Calculations on LuAgS2 in I4_1md with HSE06 yield a calculated minimum vertical band gap of 3.167 eV and an orientationally averaged effective hole mass (harmonic average) of 0.512 m₀.
With r2SCAN, we obtain for delafossite CuAlO2 in R-3m (+2% uniaxial strain along [0001], other dimensions held) (remark: doubtful: two programs disagree under PBEsol) an orientationally averaged effective hole mass (harmonic average) of 2.026 m₀. In experiments on unstrained CuAlO2 (delafossite 3R, R-3m), the hole mass is 0.9 m_e (single crystal, in the basal plane, 300 K, ARPES).
Calculations on Ge3Se2Te in P3m1 with r2SCAN+rVV10 yield an atomic volume of 24 Å3/atom.
Calculations on a two-dimensional (2D) nanosheet of ZrSnSe4 (strained -1% along both in-plane axes) with PBEsol yield a WF of 5.8 eV.
Calculations on TiMnFePt in F-43m with PBEsol (remark: without LO-TO splitting) yield an ω_max(Γ) of 255 cm-1.
Calculations on Ba2Ag3Se2P2 in I4/mmm with PBEsol yield an electronic DOS in a window of about ±0.2 eV centered on the Fermi energy of 0.233 states/eV per atom.
Calculations on LiS in P6_3/mmc ((0001) in-plane biaxial strain of +4.5%, no out-of-plane cell relaxation) with PBEsol yield an effective mass of electrons of 0.68 m₀.
With r2SCAN+D3(BJ), we obtain for HfNbPtS6 in P3m1 (-1% [11-20] uniaxial strain) an atomic volume of 20 Å3/atom.
With MACE-MPA-0 (machine-learned potential), we obtain for InCuO in Cmme an atomic volume of 18 Å3/atom.
Calculations on Sr6Pt2Au in P-31m (under biaxial strain of +2.4% in the (0001) plane) with MS-PBEl (remark: doubtful: the k-mesh, or the interpolation on it, may be too coarse) yield an electronic DOS in a window of about ±0.2 eV centered on the Fermi energy of 0.560 states/eV per atom.
Calculations on CuGa2S4 in P-3m1 with r2SCAN+rVV10 yield an E_f of -0.7 eV atom⁻¹.
Calculations on tellurite (TeO2) with DD-r2SCANH yield a calculated minimum vertical band gap of 4.087 eV. As measured, TeO2 (Pbca) has an optical gap of 3.7 eV (optical absorption).
Calculations on MgS in P42/mnm with HSE06 yield a calculated bandgap energy of 4.5 eV.
Calculations on Ag6ZnGa in P-6m2 (under 3 GPa) with BLYP (remark: doubtful: the k-mesh, or the interpolation on it, may be too coarse) yield an electronic DOS in a window of about ±0.2 eV centered on the Fermi energy of 0.285 states/eV per atom.
Calculations on β-Mg2P2O7 with r2SCAN yield an E_f of -2.8 eV atom⁻¹.
With rev-vdW-DF2, we obtain for Hf3VSe7Te in P3m1 an electronic DOS in a window of about ±0.4 eV centered on the Fermi energy of 0.319 states/eV per atom, a DOS spin polarization near EF of 48.63 % and a maximum local spin moment of 1.269 μ_B.
Calculations on RuPt2Ni2Ga5 in P4mm with LDA yield an electronic DOS in a window of about ±0.2 eV centered on the Fermi energy of 0.443 states/eV per atom.
With PBEsol+DMFT, we obtain for NbSe in P-6m2 (lattice fixed to that of NbS) a largest local d moment surviving at long times in the paramagnet of 0.085 μ_B, a largest instantaneous d-shell magnetic moment of 1.725 μ_B and a quasiparticle mass renormalization of 1.109.
Calculations on IAtCl2 in P-1 (at 1.5 GPa) with HSE06+D3 yield an atomic volume of 33 Å3/atom.
With PBEsol+U+SOC, we obtain for RbPrS2 in R-3m ((0001) in-plane biaxial strain of +1.5%, no out-of-plane cell relaxation) (remark: doubtful: the run may have ended in a false, metastable or unconverged electronic or spin state) a maximum local spin moment of 1.889 μ_B and a largest single-atom μ_orb (magnitude) of 0.793 μ_B.
With WC, we obtain for AgRuNi2C in P4/mmm (lattice fixed to that of MgRuNi2C) an electronic DOS in a window of about ±0.2 eV centered on the Fermi energy of 1.064 states/eV per atom and a maximum local spin moment of 0.000 μ_B.
Calculations on KLaNbTiO6 in F-43m with r2SCAN+D3(BJ)-ATM yield an electronic DOS in a window of about ±0.2 eV centered on the Fermi energy of 0.219 states/eV per atom.
Calculations on A15 V3Ge in Pm-3n with PBEsol yield an electronic DOS in a window of about ±0.2 eV centered on the Fermi energy of 1.554 states/eV per atom.
With r2SCAN, we obtain for Pb3Ag2Zn2P4 in P-3m1 an atomic volume of 22 Å3/atom.
With HSE06+BSE, we obtain for SrPbHf2O6 in Imm2 (under biaxial strain of -1.5% in the (100) plane) a R at 589 nm of 16.92 % and a RI at 589 nm of 2.397.
Calculations on HfPd in P4/nmm with PBEsol yield an E_f of -0.6 eV atom⁻¹. Experiment gives HfPd (Cmcm) a formation enthalpy of -134.8 kJ/mol (high-temperature mixing calorimetry at 1400 K).
Calculations on Sc4ZrHg in P4/mmm with r2SCAN+SOC yield an E_f of -0.2 eV atom⁻¹.
With r2SCAN, we obtain for CuCdGe2As4 in I-4 (under biaxial strain of -2.4% in the (001) plane) (remark: doubtful: the average over energy may be far from the value at the Fermi level itself, and can even change the other way) an electronic DOS in a window of about ±0.2 eV centered on the Fermi energy of 0.415 states/eV per atom.
Calculations on AgGaTe2 in F-43m with r2SCAN yield a volumetric mass density of 5.751 g/cm³, a ⟨dNN⟩ of 2.672 Å and an a of 12.60 Å. In the lab, AgGaTe2 (chalcopyrite, I-42d) shows a density of 6.05 g/cm³ (X-ray).
Calculations on Mn3Cd11 in C2/m with LDA yield an electronic DOS in a window of about ±0.4 eV centered on the Fermi energy of 0.646 states/eV per atom, a DOS spin polarization near EF of -54.62 % and a maximum local spin moment of 3.524 μ_B.
Calculations on CrCo4Ga3 in P4/mmm with r2SCAN yield an E_f of -0.1 eV atom⁻¹.
Calculations on Ga3B2SbN3As3 in P31m (at 1.5 GPa) with LDA yield a calculated bandgap energy of 0.0 eV.